- TlGdS2 (space group R-3m, No. 166): HSE06 hybrid DFT theoretical E_gap 2.12 eV
- AlAg (space group P4/mmm, No. 123): MS0 atomic volume 16.2 Å3/atom; vs measured: AlAg (R-3m): volume = 17.18 Å³/atom (diffraction)